Simulation summary

PBEsol gives Ge2 Hf1 Mo1 Zr1 [Cmmm, #65] a volume of 17.3 Å³ per atom.
PBEsol gives Ba2 In1 [Pnma, #62] a volume of 41.3 Å³ per atom.
WC predicts that rock-salt yttrium monoselenide has a volume of 23.0 Å³ per atom. As measured, YSe (Fm-3m) has a volume of 23.76 Å³/atom (diffraction).
r2SCAN gives Ag5 Au1 Mn2 Pd3 [Cm, #8] a volume of 16.2 Å³ per atom.
r2SCAN gives K1 Li2 Na2 Rb3 Te4 [Fmm2, #42] a volume of 34.6 Å³ per atom.
r2SCAN predicts that YLu3As2SbBi [Pm] has a volume of 26.2 Å³ per atom.
PBEsol predicts that Au2 Ba1 S3 Se1 Sn1 [P1, #1] has a volume of 26.1 Å³ per atom.
PBEsol predicts that Co1 Fe2 Ni1 Pt2 [P4mm, #99] has a volume of 12.5 Å³ per atom.
PBEsol predicts that copper germanium selenide [Cm, #8] (remark: doubtful: it relaxed to a cell whose proportions differ from the given one's by over 8%) has a volume of 21.3 Å³ per atom. Measurements on Cu2GeSe3 (Cc) find a volume of 21.48 Å³/atom (293 K, diffraction).
r2SCAN predicts that barium fluorosilicate [R-3m, #166] has a volume of 13.1 Å³ per atom. When BaSiF6 (R-3m) is measured, the volume is 13.08 Å³/atom (diffraction).
r2SCAN gives In4 Lu3 O2 Sc4 Y1 [Amm2, #38] a volume of 21.8 Å³ per atom.
HSE03 gives Cd1 Se1 Sn2 Te2 [C2, #5] a volume of 29.2 Å³ per atom.